HfOSe [P4/nmm], on the lattice of HfOS by HSE06 -> calculated E_gap 1.17 eV
chalcopyrite InGaP2 by WC -> calculated E_gap 1.02 eV; vs experimental value: InGaP2 (phase not stated): band gap = 1.8 eV
monoclinic Na2ThPbSeS3 [Pm, No. 6] by HSE06 -> calculated E_gap 2.39 eV
BeCdSe2 [Pmn21] by TASK -> calculated E_gap 2.84 eV
monoclinic W2SnS3Se3 [Cm, No. 8] by rVV10 (remark: doubtful: the gap is so narrow that the bands may be crossed or inverted) -> calculated E_gap 0.14 eV
NaNO2 [Imm2] by DD-RSH-CAM -> calculated E_gap 7.93 eV; vs experimental value: optical gap = 3.14 eV (293.15 K, optical absorption edge)
rhombohedral Ba2AuN [R-3m, No. 166] by PBEsol+D3 -> calculated E_gap 0.41 eV
tetragonal sodium bismuth titanate (NaBiTi2O6) [P4mm, No. 99] by HSE06 -> calculated E_gap 3.82 eV; vs experimental value: Bi0.5Na0.5TiO3 (rhombohedral perovskite, R3c): band gap = 3.07 eV (powder, UV-vis absorption)
tetragonal LuSi2TaO8 [I-4m2, No. 119] by B1WC -> calculated E_gap 4.97 eV
SrZnIn [C2/m] by r2SCAN -> calculated E_gap 0.00 eV
trigonal Ca3S2Se [P-3m1, No. 164], -3.6% biaxial strain in the (10-10) plane by PBEsol -> calculated E_gap 1.68 eV
hexagonal HfCuGe [P63/mmc, No. 194] by HISS -> calculated E_gap 0.00 eV
monoclinic SrAg2AlGe [C2, No. 5] by HSE06 -> calculated E_gap 0.00 eV
orthorhombic Sc2RuP [Amm2, No. 38] by HSE06 -> calculated E_gap 0.00 eV
trigonal MgLaNi2P2 [P-3m1, No. 164], -1% biaxial strain in the (11-20) plane by LAK -> calculated E_gap 0.00 eV
cubic Fe3Ge [Pm-3m, No. 221], -2% uniaxial strain along [111] by HSE06 -> calculated E_gap 0.00 eV